Computed values

Formula & Symmetry & Theory & Calculated bandgap [eV] & experiment \\
\hline
LiGaO2 & Pna21 & G0W0 with spin-orbit coupling & 6.19 & band gap = 5.6 eV (powder, optical band gap) \\
SrCoPd & C2/m & DFT-r2SCAN & 0.00 & - \\
tetragonal MgF$_2$ (magnesium fluoride) & #122 & DFT-r2SCAN & 7.11 & MgF2 (P42/mnm): band gap = 12.4 eV (reflectance) \\
trigonal In$_2$SeS & #156 & optB86b-vdW & 0.38 & - \\
orthorhombic GeReO$_4$ & #65 & DFT-r2SCAN & 0.63 & - \\
rhombohedral Ag$_3$Fe$_3$Sc$_2$O$_3$F$_{12}$ & #155 & DFT-HSE06 & 2.48 & - \\
ScNiAs & Pnma & r2SCAN+rVV10 & 0.00 & - \\
triclinic ZnPtCrO$_3$ & #2 & r2SCAN+U & 0.00 & - \\
triclinic Na$_4$CdO$_3$ & #2 & GW (G0W0 from HSE06) & 3.91 & - \\
monoclinic ScGaO$_2$ & #12 & DFT-r2SCAN & 0.00 & - \\
orthorhombic Cu$_2$TaO$_3$ & #63 & DFT-r2SCAN & 0.00 & - \\
monoclinic SbO$_2$ (antimony tetroxide) & #5 & G0W0 with spin-orbit coupling & 4.61 & SbO2 (phase not stated): optical gap = 2.95 eV (UV spectroscopy) \\